Computed values

Within DFT (r2SCAN), AlF3 (Cmcm) is found to have a volume of 12 Å³ per atom. Experimentally, it has a volume of 12.36 Å³/atom (diffraction).
holmium iron cobalt arsenide (Ho5Fe18CoAs12) (P-62m) was studied in DFT (r2SCAN), where its volume equals 15 Å³ per atom.
Within r2SCAN+rVV10, Sb2AsSe (Cm) is found to have a volume of 26 Å³ per atom.
Ba3Cu2O5 (Cmcm) was studied in r2SCAN+U, where its volume equals 17 Å³ per atom.
Cs2ZnTiO4 (I-4) was studied in DFT (r2SCAN), where its volume equals 19 Å³ per atom.
rutile NbO2 (P42/mnm) was studied in DFT (r2SCAN), where its volume equals 12 Å³ per atom. Experiment gives NbO2 (I41/a) a volume of 11.68 Å³/atom (diffraction).
CaY4ReIr2AlH24 (P3m1) was studied in DFT (r2SCAN), where its volume equals 10 Å³ per atom.
platinum gallium aluminum germanide (Pt2GaAl2Ge) (Pnma) was studied in DFT (r2SCAN), where its volume equals 17 Å³ per atom.
Within DFT (r2SCAN), cadmium zinc arsenide (CdZn2As2) (I41/acd) is found to have a volume of 22 Å³ per atom.
Within DFT (r2SCAN), Rb4Zn6Ga4SnSb12 (I-43m) is found to have a volume of 29 Å³ per atom.
Cs3Nb2SbO6F6 (P2/c) was studied in DFT (r2SCAN), where its volume equals 17 Å³ per atom.
holmium tantalum carbide (HoTaC2) (R-3m) was studied in DFT (r2SCAN), where its volume equals 13 Å³ per atom.
SrInSn4 intermetallic (Immm) was studied in DFT (r2SCAN), where its volume equals 29 Å³ per atom.
Within DFT (r2SCAN), MgIr8Al7 intermetallic (Pm-3m) is found to have a volume of 13 Å³ per atom.
Within DFT (r2SCAN), magnesium palladium oxide (MgPd3O7) (R-3) is found to have a volume of 12 Å³ per atom.
Within r2SCAN+U, LaGdCuTiO6 (P21/m) is found to have a volume of 12 Å³ per atom.